C5FeO5 (space group C2/c, No. 15) by HSE06+D3 -> volume 15.9 Å^3/atom; vs expt.: volume 16.01 Å³/atom (diffraction)
AlBN2 (space group R3m, No. 160) by SCAN -> volume 8.2 Å^3/atom